Calculated properties

compound	space group	case	method	remark	result	experimental value
InGaAl2N4	C2/m	at 5 GPa	r²SCAN	-	volume 9.5 Å³ per atom	-
SnGeSi$_{2}$O$_{8}$	C2/m	-	GGA-PBEsol	-	directional harmonic mean hole mass ⟨1/m$_{h}$*⟩⁻¹ 1.309 m₀; modulus of rigidity (Hill average) 145.5 GPa; modulus of elasticity (Hill average) 365.7 GPa; ν (Hill average) 0.257; polycrystalline longitudinal sound velocity 8.897 km s⁻¹	-
MgZrCu	P4/nmm	-	r²SCAN	-	ρ(300 K) 14.6 uOhm cm	-
W-Ti compound W$_{2}$Ti	Cmmm	-	r²SCAN	-	volume 15.8 Å³ per atom	-
TiMoInC (titanium molybdenum indium carbide)	P6$_{3}$mc	-	HSE	-	computed band-gap energy 0.00 eV	-
AlBNSb	Pmm2	-	RPA@r²SCAN	-	formation enthalpy -0.02 eV per atom	-
SnPb2S2I2	C2/m	-	r²SCAN	-	average bond length from Pb to its 3 closest atoms 2.873 Å; average bond length from Sn to its 3 closest atoms 2.916 Å	-
Cd$_{7}$S$_{2}$Se$_{2}$Te$_{3}$	R3m	-	GGA-PBEsol	-	modulus of rigidity (Hill average) 14.68 GPa; modulus of elasticity (Hill average) 39.97 GPa; C$_{11}$ 71.31 GPa; C$_{12}$ 37.53 GPa; C$_{13}$ 33.95 GPa; C$_{33}$ 78.35 GPa	-
Ba$_{2}$SrCaBi$_{2}$Br$_{2}$	R3m	-	r²SCAN	-	volume 41.2 Å³ per atom	-
LaHBrI	R3m	at 0.5 gigapascals	HSE06+D3	without LO-TO splitting	highest optical phonon frequency at Γ 972 cm-1	-
Ga$_{4}$NP$_{3}$	Amm2	-	GFN1-xTB (tight binding)	-	volume 20.3 Å³ per atom	-
SrSnAs	P21/m	-	PBEsol+D3(BJ)	-	N(E) within ~0.4 eV of E$_{F}$ 0.427 states/eV per atom	-
Zr2TiIr2In3	Amm2	-	PET-OMat-S (machine-learned potential)	-	formation enthalpy -0.56 eV per atom	-
CaBeSe$_{2}$ (calcium beryllium selenide)	I$\bar{4}$2d	-	GGA-PBEsol	-	formation enthalpy -1.25 eV per atom	-
Mg$_{2}$HgZnTe$_{4}$ (magnesium mercury zinc telluride)	Pmm2	+1.6% isotropic strain within the (100) plane	PBE0	-	computed band-gap energy 2.28 eV	-
Mg$_{3}$BN$_{3}$	P4/mmm	at 8 gigapascals	PET-MAD-S 1.6 (machine-learned potential)	-	volume 10.1 Å³ per atom	Mg3BN3 (P63/mmc) at ambient pressure: volume = 12.46 Å³/atom (diffraction)
Sc2AsTe	P63/mmc	-	HSE	-	lowest optical phonon frequency at Γ (imaginary shown as negative) 82.80 cm-1	-
NaAgGa$_{2}$Te$_{4}$ (sodium silver gallium telluride)	I$\bar{4}$	-	HSE	-	computed band-gap energy 1.62 eV	-
Cd2Gd2NiPtGe4	C222	-	GGA-PBEsol	-	mixing energy relative to CdGdPtGe$_{2}$ and CdGdNiGe$_{2}$ in the I$\bar{4}$m2 structure -3.991 meV/atom; ν (Hill average) 0.310; polycrystalline longitudinal sound velocity 4.125 km s⁻¹; polycrystalline transverse sound velocity 2.163 km s⁻¹; Debye temperature derived from elastic moduli 271.8 K	-
Zr$_{2}$TaNb$_{5}$O$_{12}$ (zirconium tantalum niobium oxide)	P1	-	vdW-DF-C09	doubtful: it includes the strain energy of another functional's geometry	formation enthalpy -2.96 eV per atom	-
polar orthorhombic ZrO$_{2}$	-	-0.5% isotropic strain within the (010) plane	GGA-PBEsol	-	static dielectric constant 25.6	ZrO2 (phase not stated): static permittivity = 25 (gate dielectric)
Ir$_{2}$Si (iridium silicide)	Fm$\bar{3}$m	-	GGA-PBEsol	-	N(E) within ~0.2 eV of E$_{F}$ 0.818 states/eV per atom; average v$_{F}$ 6.596 10⁵ m/s; modulus of rigidity (Hill average) 74.02 GPa; modulus of elasticity (Hill average) 203.9 GPa; C$_{11}$ 474.9 GPa; C$_{12}$ 177.3 GPa	-
Zn-In compound ZnIn$_{2}$	I4/mcm	constrained to the AgIn$_{2}$ lattice	r²SCAN	-	average nearest-neighbor distance ⟨d$_{NN}$⟩ 2.924 Å; mean distance between the zinc site and the 10 closest atoms 2.935 Å	-
Ag-Ga-Al compound Ag$_{2}$GaAl$_{2}$	P$\bar{3}$m1	-	SevenNet-l3i5 (machine-learned potential)	-	volume 18.9 Å³ per atom	-